Simulation summary

1. In2Ga2AlAs5 (space group #8), point defect Pb_In (site 1 of 2), 1 in every 6 substituted: DFT-PBEsol cell parameter a 7.185 Å, b 4.140 Å, lattice parameter c 17.15 Å, mean dopant-site bond length (CN = 4) 2.723 Å, relative variation of the volume per atom 1.473 %
2. GaAlS3 (space group #12): CHGNet 0.3.0 (machine-learned potential) cell volume per atom 19.3 A^3/atom
3. PdTiMoS6 (space group #8): rev-vdW-DF2 density of states within about 0.4 eV of the Fermi energy 0.239 states/eV per atom
4. rhombohedral K2Sn2O3: DFT (LDA) formation energy -1.66 eV per atom
5. rutile-type ruthenium(IV) oxide: DFT-PBEsol cell parameter a 4.469 Å, lattice parameter c 3.093 Å; vs experiment: a = 4.51, c = 3.11 Å (tetragonal)
6. MgZnCl4 (space group #12), ultrathin sheet, layer count 2: r2SCAN+D3(BJ) electron affinity χ 3.09 eV
7. Pb2SSe (space group #12), (010)-oriented surface, 10.5-Å-thick slab: DFT-PBE (remark: doubtful: it includes the strain energy of another functional's geometry) surface energy σ 0.40 J/m^2
8. B1 indium(III) nitride, (110)-oriented surface, 11.5-Å-thick slab: DFT (LDA) (remark: doubtful: it includes the strain energy of another functional's geometry) surface energy σ 1.82 J/m^2
9. MnFeCoNi5 (space group P4/mmm), Cr substituting for Mn, 1 in 4: DFT-PBEsol cell parameter a 3.477 Å, lattice parameter c 7.052 Å, mean dopant-site bond length (CN = 12) 2.460 Å, relative variation of the volume per atom -0.412 %
10. TaW2N3 (space group #187), neutral point defect Vac_N (next to 6 W), 24-atom supercell, elemental reference states: DFT-PBE formation energy E_f -0.50 eV
11. Ag2ZnSiSe4 (space group I-4), (100) surface, 6.0 Å film: DFT-PBE valence band maximum below the vacuum level 5.63 eV
12. α-hafnium nitride bromide: PBE+D3(BJ) cell parameter a 3.561 Å, b 4.117 Å, lattice parameter c 8.638 Å; vs experiment: a = 3.561, b = 4.117, c = 8.644 Å (diffraction, on the paper's own axes)